{"compound": "hexagonal Mn3Sn", "space_group": "P6_3/mmc, no. 194", "method": "HSE06", "mean density of states in a window of roughly ±0.4 eV centred on EF [states/eV per atom]": 0.504, "spin polarisation in the vicinity of the Fermi level [%]": -56.97, "highest spin moment of any atom [Bohr magnetons]": 4.141, "measured": "ordered moment 3 μB (hexagonal, AB-stacked breathing kagome, for Mn, neutron diffraction)"}
{"compound": "hexagonal N4NbTa2V", "space_group": "P-6m2, no. 187", "system": "vanadium-site Mo, 1 out of 4", "method": "PBEsol", "substitutional energy [eV]": 1.23}
{"compound": "trigonal CaH2O2", "space_group": "P-3m1, no. 164", "system": "neutral H vacancy defect, supercell of 70 atoms", "method": "r2SCAN", "average outward displacement of the defect's nearest neighbors [Å]": 0.036, "maximum host-atom displacement [Å]": 0.196}
{"compound": "monoclinic Co4MnPd", "space_group": "P2/m, no. 10", "method": "HSE06", "calculated bandgap [eV]": 0.00}
{"compound": "orthorhombic As4Ga4InSb (100) surface", "space_group": "Imm2, no. 44", "system": "8.3-Å-thick slab", "method": "r2SCAN", "conduction band minimum below the vacuum level [eV]": 3.95}
{"compound": "cubic GeMg2", "system": "Mg-site Ga, 1 out of 32", "method": "r²SCAN+D3(BJ)", "remark": "doubtful", "total magnetic moment per cell [Bohr magnetons]": 0.001, "highest spin moment of any atom [Bohr magnetons]": 0.000}
{"compound": "monoclinic Mg4SSe6TeZn4", "space_group": "Cm, no. 8", "method": "r2SCAN", "remark": "doubtful: it includes the strain energy of another functional's geometry", "formation energy from the elements [eV per atom]": -1.11}
{"compound": "tetragonal AlIn3Pd4", "space_group": "P4/mmm, no. 123", "system": "In-site Cd (next to 1 Al, 5 In and 8 Pd), 1 out of 12", "method": "MS-B86bl", "remark": "doubtful: it includes the strain energy of another functional's geometry", "substitutional energy [eV]": 0.11}
{"compound": "orthorhombic NbO3Sr (100) surface", "space_group": "Pnma, no. 62", "system": "11.3-Å-thick slab", "method": "r2SCAN", "work function φ [eV]": 2.77}
{"compound": "hexagonal Hf5N6Nb", "space_group": "P-6m2, no. 187", "system": "N-site C (site 3 of 3), 1 out of 24", "method": "HSE06", "mean density of states in a window of roughly ±0.4 eV centred on EF [states/eV per atom]": 0.210}
{"compound": "tetragonal Hg2STe", "space_group": "P-4m2, no. 115", "system": "Te-site Cl, 1 out of 8", "method": "vdW-DF3-opt2", "remark": "doubtful: it includes the strain energy of another functional's geometry", "substitutional energy [eV]": -0.76}
{"compound": "CaTi2Ir3", "space_group": "P4/mmm", "system": "neutral Ir interstitial, 54-atom cell, from the pure elements", "method": "PBEsol", "formation energy E_f [eV]": 3.42}
{"compound": "orthorhombic O2Si", "space_group": "Ibam, no. 72", "system": "O-site H (site 1 of 2), 1 out of 36", "method": "HSE06", "cell length a [Å]": 5.187, "lattice constant b [Å]": 10.93, "unit cell dimension c [Å]": 8.958, "mean distance between the dopant and its 2 nearest neighbours [Å]": 1.822, "atomic volume change ΔΩ/Ω0 [%]": 3.671}
{"compound": "tetragonal O4Pb3", "space_group": "P4_2/mbc, no. 135", "system": "Pb-site Fe (3-fold site), 1 out of 12", "method": "r2SCAN", "cell length a [Å]": 8.888, "unit cell dimension c [Å]": 6.645, "mean distance between the dopant and its 3 nearest neighbours [Å]": 1.869, "atomic volume change ΔΩ/Ω0 [%]": -0.156}
{"compound": "orthorhombic Cs2Pd3S4 (110) surface", "space_group": "Fmmm, no. 69", "system": "8.1-Å-thick slab", "method": "HISS", "remark": "doubtful: the run may have ended in a false, metastable or unconverged electronic or spin state", "work function φ [eV]": 4.62}
{"compound": "orthorhombic NbSe8W3", "space_group": "Pmm2, no. 25", "system": "Se-site I (site 2 of 4), 1 out of 16", "method": "r²SCAN+D3(BJ)", "remark": "doubtful", "lattice constant b [Å]": 12.85}